Computed values

Task: estimate the Tersoff (force field) result for 27R-silicon carbide (under uniaxial strain of +0.75% in the [1-100] direction).
Answer: volume 10.4 Å³ per atom
In the lab, unstrained SiC (27-layer polytype, R3m) shows a volume of 10.34 Å³/atom (diffraction).

Task: estimate the PET-MAD-S 1.6 (machine-learned potential) result for FeSi-type cobalt monogermanide.
Answer: volume 11.9 Å³ per atom

Q: What does PBEsol give for PtCu3 (space group Pm-3m)?
A: The volume is 12.3 Å³ per atom.

Task: estimate the PET-OMat-S (machine-learned potential) result for Y2AgGa intermetallic (space group P4/mmm) (1.5 GPa).
Answer: volume 23.0 Å³ per atom

Q: What does MEAM (force field) give for cubic titanium carbide (4 GPa)?
A: The volume is 10.6 Å³ per atom.
Experiment gives TiC (Fm-3m) at ambient pressure a volume of 10.13 Å³/atom (diffraction).

Task: estimate the PBE+U result for Fe4Mn3SnO12 (space group C2/m).
Answer: volume 10.7 Å³ per atom

Task: estimate the r2SCAN result for Al3PAs2 (space group P3m1).
Answer: volume 22.1 Å³ per atom

Task: estimate the GFN1-xTB (tight binding) result for zirconium platinum selenide (ZrPtSe4) (space group P2/m) (6 GPa).
Answer: volume 19.4 Å³ per atom

Task: estimate the SevenNet-0 (machine-learned potential) result for SnCdCs2Br5Cl (space group Amm2) (4 GPa).
Answer: volume 32.7 Å³ per atom

Q: What does RPBE give for Sn2HfTiO6 (space group P4/mmm)?
A: The volume is 13.6 Å³ per atom.

Q: What does SevenNet-l3i5 (machine-learned potential) give for RuMoN2 (space group P3m1)?
A: The volume is 10.5 Å³ per atom.

Task: estimate the revTPSS result for cubic tungsten trioxide.
Answer: volume 14.0 Å³ per atom
In the lab, WO3 (P21/c) shows a volume of 13.22 Å³/atom (diffraction).

Q: What does PET-OMat-S (machine-learned potential) give for barium aluminum hafnium oxide (BaAl2HfO6) (space group P4/mmm)?
A: The volume is 10.7 Å³ per atom.

Q: What does PET-OMat-S (machine-learned potential) give for cadmium zinc arsenide (Cd3Zn3As4) (space group P-42m)?
A: The volume is 24.2 Å³ per atom.

Q: What does SevenNet-0 (machine-learned potential) give for delta-WN (space group P-6m2) (-0.8% uniaxial strain along [1-100])?
A: The volume is 10.4 Å³ per atom.
Experimentally, unstrained WN (P-6m2) has a volume of 10.23 Å³/atom (diffraction).

Task: estimate the PBEsol result for FeSi-type RuGe ((001) plane strained biaxially by +1.5%).
Answer: volume 14.3 Å³ per atom